Calculations on Ti2CrIr2CuGa2 [P-4m2, no. 115] with DFT (r2SCAN) yield a net spin moment of 0.22 μ_B/atom.
Calculations on Cd2LaRh [Cmcm, no. 63] with DFT-PBEsol yield a crystallographic density Dx of 8.860 g/cm3, a unit-cell parameter a of 4.127 Å, a cell parameter along the b axis of 9.739 Å and an average distance from the Cd site to its 12 nearest neighbors of 3.166 Å.
With BEEF-vdW, we obtain for BaCu2Se2 [Pnma, no. 62] (+3% biaxial strain in the (001) plane) a median optical transition energy of 3.606 eV, a strain energy Es of 10.51 meV atom⁻¹ and a mean in-plane stress (negative in compression) of 2.297 GPa.
With hybrid DFT (HSE06), we obtain for Ba2LaRuO6 [R-3, no. 148] (-1.6% uniaxial strain along [1-100]) a net spin moment of 0.30 μ_B/atom.
With hybrid DFT (HSE06), we obtain for Ca5Cd4Sn [P4/mmm, no. 123] (on the lattice of Ca5In4Sn) a computed energy gap of 0.00 eV.
Calculations on Nb3CoNi2Si3 [P3m1, no. 156] with DFT (r2SCAN) yield a computed energy gap of 0.00 eV.
With DFT (r2SCAN), we obtain for Mn2FePtNi2 [P3m1] an electronic density of states near the Fermi level (within about 0.2 eV) of 0.597 states/eV per atom, a spin polarization P close to the Fermi level of -53.44 % and a largest single-site spin moment (m_max) of 3.806 Bohr magnetons.
Calculations on LiLaTi2O6 [R3, no. 146] with hybrid DFT (HSE06) yield an electron effective mass of 1.20 mₑ.
Calculations on D024 TiPt3 [P63/mmc, no. 194] (-2% biaxial strain in the (0001) plane) with DFT-PBEsol yield a strain energy Es of 20.11 meV atom⁻¹ and a mean in-plane stress (negative in compression) of -10.89 GPa.
With DFT-PBEsol, we obtain for rhombohedral double perovskite Ba2BiTaO6 a computed direct band gap of 2.470 eV. When Ba2BiTaO6 (R-3) is measured, the band gap is 3.2 eV (film, 40 nm, optical absorption).
With G0W0+BSE, we obtain for zirconium orthogermanate (ZrGeO4) [P4/nbm, no. 125] an Eb^exc of the direct-exciton ground state of 0.611 eV, a lowest optically allowed excitonic transition energy of 4.966 eV and an index of refraction n at a wavelength of 589 nm accounting for electron-hole attraction of 2.213.
With hybrid DFT (HSE06), we obtain for Na2LiAsSe4 [I-4, no. 82] a formation energy of -0.80 eV per atom.
Calculations on anatase TiO2 [I41/amd] with DFT (r2SCAN) yield a polycrystalline transverse sound velocity of 4.043 km s⁻¹ and a ΘD (elastic) of 600.8 K. When TiO2 (phase not stated) is measured, the Debye temperature is 781 K (298 K, from elastic constants, sound velocities). When TiO2 (rutile, P42/mnm) is measured, the transverse speed of sound is 5.076 km/s (single crystal, 298 K, Hill average from single-crystal constants, Brillouin scattering).
With DFT (r2SCAN), we obtain for Ba2NiO3F [P4/nmm, no. 129] a net spin moment of 0.14 μ_B/atom.
With DFT (r2SCAN), we obtain for TiSSe4O12 [P-1, no. 2] a mean atomic volume of 13.8 A^3/atom.
Calculations on AlSiO3 [P-31m, no. 162] (+2% uniaxial strain along [1-100]) with TASK yield an electron effective mass of 1.29 mₑ.
With DFT-PBEsol, we obtain for NbWRuNi5 [Pmm2, no. 25] an electronic density of states near the Fermi level (within about 0.2 eV) of 1.240 states/eV per atom.
With DFT (r2SCAN), we obtain for strontium orthovanadate (Sr3V2O8) [R-3m, no. 166] (+2% biaxial strain in the (10-10) plane) (remark: doubtful) an electron effective mass of 2.20 mₑ.
Calculations on Y4Rh3Pt [P4/mmm] with DFT-PBEsol yield an electronic density of states near the Fermi level (within about 0.2 eV) of 0.506 states/eV per atom.
Calculations on SnNb2O6 [C2/c] (-3.6% uniaxial strain along [100], other dimensions held) with DFT-PBEsol (remark: doubtful) yield an electron effective mass of 1.27 mₑ.
With DFT (LDA), we obtain for Mg7S5Se2 [R-3m] (-2.4% biaxial strain in the (0001) plane) an electron effective mass of 0.31 mₑ.
Calculations on Pb7SnS6Se2 [P2/m, no. 10] (+1.5% biaxial strain in the (100) plane) with TM (remark: doubtful: the gap is so narrow that the bands may be crossed or inverted) yield a computed energy gap of 0.12 eV.
Calculations on RbMgAuTe2 [Cmme, no. 67] with DFT (LDA) yield a mean atomic volume of 30.9 A^3/atom.
With PBEsol+DMFT, we obtain for Ni3In2Se2 shandite (+2% biaxial strain in the (0001) plane) a largest paramagnetic-state d-shell local moment at long times of 0.082 Bohr magnetons, a largest unscreened (instantaneous) d-shell local moment of 0.983 Bohr magnetons and a ratio of the quasiparticle effective mass to the band mass of 1.317.